Computed values

At the DFT (PBE) level, MnSO4 (Cmcm) (spins ferromagnetic) shows a largest spin moment on one atom of 4.875 μB. In the lab, MnSO4 (Cmcm) shows an ordered moment of 4.8 μB (for Mn, 4.2 K, neutron powder diffraction).